Ag2 Mn1 S4 Sn1 (I-4, tetragonal) / r2SCAN / maximum local spin moment 4.312 μB
LiBa4Ru3O12 (Im-3m) / HSE06 (remark: not the ground state; doubtful: a missing or small moment may come from starting with too little spin, or none) / maximum local spin moment 0.450 μB
Al1 Ba2 O6 Ru1 (R-3m, rhombohedral), neutral Ba vacancy defect (site 1 of 2), 40 atoms per supercell / PBEsol (remark: not the ground state; doubtful) / maximum local spin moment 1.365 μB
Cu1 F6 Pd1 (R-3, rhombohedral), Cu-site Au, 1/4 substitution / BEEF-vdW / maximum local spin moment 0.701 μB
Hf1 S6 V1 Zr1, sheet / MGGAC / maximum local spin moment 1.070 μB
NiAs-type BaO (P63/mmc, hexagonal), O-site As, 1/24 substitution / r2SCAN (remark: doubtful: two programs disagree under PBEsol) / maximum local spin moment 0.577 μB
Br3 Fe1 Tl1 (Pnma, orthorhombic), (010) face, slab thickness = 3.8 Å / PBEsol / maximum local spin moment 3.337 μB
namansilite (NaMnSi2O6) / r²SCAN+rVV10 / maximum local spin moment 3.440 μB
C2 Mg1 (P42/mnm, tetragonal), Mg-site Nb, 1/16 substitution / PBEsol (remark: doubtful: the result may have an error that comes from the set-up or the analysis) / maximum local spin moment 0.431 μB
Al1 As3 Ga3 P1 (P3m1, trigonal), neutral Ga vacancy defect (next to 3 As and 1 P), 32 atoms per supercell / SCAN / maximum local spin moment 0.226 μB
Cu2 Ge1 O4 (Fddd, orthorhombic) / PBEsol+SOC / maximum local spin moment 0.541 μB / magnitude of the largest atomic orbital magnetic moment 0.033 μB; vs experiment: Cu2 Ge1 O4 (I41/amd): ordered moment 0.89 μB (for Cu, 2 K, neutron powder diffraction)
Gd1 O3 Ti1 (Pnma, orthorhombic), (100) face, slab thickness = 5.6 Å / r2SCAN / maximum local spin moment 6.817 μB
Gd1 K1 Na1 O5 Ta1 (P4/nmm, tetragonal), (100) face, slab thickness = 5.6 Å / HISS / maximum local spin moment 6.903 μB
KHoS2 (R-3m) / SOGGA (remark: not the ground state) / maximum local spin moment 3.781 μB
orthorhombic BaVS3, (010) face, slab thickness = 5.7 Å / HSE06 / maximum local spin moment 1.175 μB
BaRuCoO5 (C2/c) / HSE06 (remark: doubtful) / maximum local spin moment 2.947 μB
O7 Sr2 Ta2 (C2/m, monoclinic), O-site Cl (3-fold site), 1/21 substitution / HSE06 (remark: doubtful: differences from other cells or methods may come from unequal k-meshes, smearings or other settings) / maximum local spin moment 0.248 μB
Al5 Ga2 In1 P8 (Pm, monoclinic), neutral P vacancy defect (site 6 of 8), 32 atoms per supercell / r2SCAN / maximum local spin moment 0.098 μB
Cd1 Mg2 Mn1 S2 Te2 (Cm, monoclinic) / HSE06 / maximum local spin moment 4.514 μB / enthalpy of mixing ΔH_mix from the Pmc21 end members MgCdSTe and MgMnSTe -1.335 meV/atom
Cu1 F6 K2 Ni1 (I4/mmm, tetragonal) / PBEsol / maximum local spin moment 1.344 μB
Mn1 O4 Ti1 (I-4m2, tetragonal) / PBEsol / maximum local spin moment 2.404 μB
ordered Ba0.25Sr0.75S (Cmmm, orthorhombic), S-site P (next to 1 Ba and 5 Sr), 1/16 substitution / r2SCAN (remark: doubtful: two programs disagree under PBEsol) / maximum local spin moment 0.669 μB
Mg3 Ni5 O8 (R-3m, rhombohedral) / r2SCAN (remark: not the ground state) / maximum local spin moment 1.700 μB
ordered W0.4Mo0.6Se2, Se-site P (site 2 of 5) in a sheet, 1/20 substitution / HSE06 (remark: doubtful: the result may have an error that comes from the set-up or the analysis) / maximum local spin moment 0.295 μB